First-principles data

[HSE06] rhombohedral intermetallic LiSc₄Ir₂ [R3̄m, no. 166]: cell volume per atom = 19.1 Å3/atom
[SCAN] AsTe [Fm-3m]: cell volume per atom = 25.1 Å3/atom
[r2SCAN] Mg3Zn3Se5Te [P3m1]: cell volume per atom = 25.5 Å3/atom
[SevenNet-l3i5 (machine-learned potential)] orthorhombic intermetallic Zr₂CrMnCo₂ [Cmcm, no. 63], (100) plane strained biaxially by +1.5%: cell volume per atom = 14.5 Å3/atom
[PET-OMat-S (machine-learned potential)] monoclinic intermetallic Sr₂RhZn [P2₁/m, no. 11]: cell volume per atom = 28.7 Å3/atom
[PET-MAD-S 1.6 (machine-learned potential)] tetragonal lithium fluoride LiF₅ [I4₁/amd, no. 141]: cell volume per atom = 11.8 Å3/atom
[MACE-MPA-0 (machine-learned potential)] orthorhombic intermetallic FeGaIn [Pmmm, no. 47]: cell volume per atom = 17.5 Å3/atom
[PBEsol] monoclinic niobium tantalum vanadium nitride Nb₃TaVN₅ [Cm, no. 8], (001) plane strained biaxially by +2%: cell volume per atom = 10.5 Å3/atom
[HSE06] hexagonal Mo₄AuGeC₂ [P6̄m2, no. 187]: cell volume per atom = 13.4 Å3/atom
[HSE06] orthorhombic HfS₂ (hafnium disulphide) [Pnma, no. 62]: cell volume per atom = 17.5 Å3/atom
[PBEsol] tetragonal intermetallic NbCo₄Al₅ [P4/mmm, no. 123]: cell volume per atom = 12.3 Å3/atom
[r2SCAN] trigonal In₃Ga₃P₂As₄ [P3m1, no. 156]: cell volume per atom = 24.7 Å3/atom
[r²SCAN+D3(BJ)] C23H25NO4 [P-1], at 1 GPa: cell volume per atom = 8.5 Å3/atom [experiment: C23H25NO4 (P-1) at ambient pressure: volume 9.66 Å³/atom (173 K, diffraction)]
[r2SCAN] orthorhombic MnGeO₃ (manganese metagermanate) [Cmcm, no. 63] (remark: not the ground state): cell volume per atom = 9.7 Å3/atom [experiment: MnGeO3 (Pbca): volume 12.07 Å³/atom (diffraction)]
[r2SCAN] Ni5B2 [Cmmm] (remark: doubtful): cell volume per atom = 9.1 Å3/atom
[r2SCAN] ZrTi2PdSi4 [Pm], +2.4% biaxial strain in the (010) plane: cell volume per atom = 16.0 Å3/atom
[r²SCAN+rVV10] trigonal TiV₂SSe₅ [P3m1, no. 156]: cell volume per atom = 20.6 Å3/atom
[WC] monoclinic magnesium cadmium zinc oxide Mg₃Cd₂Zn₃O₈ [Cm, no. 8], at 6 GPa: cell volume per atom = 12.5 Å3/atom
[vdW-DF-C09] tetragonal intermetallic Rh₃IrAl₄ [P4/mmm, no. 123], at 10 GPa: cell volume per atom = 12.9 Å3/atom
[PET-OMat-S (machine-learned potential)] rhombohedral potassium technetium bromide KTcBr₆ [R3̄, no. 148]: cell volume per atom = 35.2 Å3/atom
[PBEsol] orthorhombic Al₂Se₃ (aluminium selenide) [Pna2₁, no. 33], at 1.5 GPa: cell volume per atom = 20.9 Å3/atom [experiment: Al2Se3 (Cc) at ambient pressure: volume 24.63 Å³/atom (diffraction)]
[r2SCAN] stannite Cu₂CdSiTe₄, (110) plane strained biaxially by +2.4%: cell volume per atom = 28.9 Å3/atom
[r2SCAN] PdRu6Sn4 [P3m1] (remark: doubtful): cell volume per atom = 17.0 Å3/atom
[r2SCAN] orthorhombic zirconium titanium niobium nitride Zr₄TiNbN₆ [Amm2, no. 38]: cell volume per atom = 11.4 Å3/atom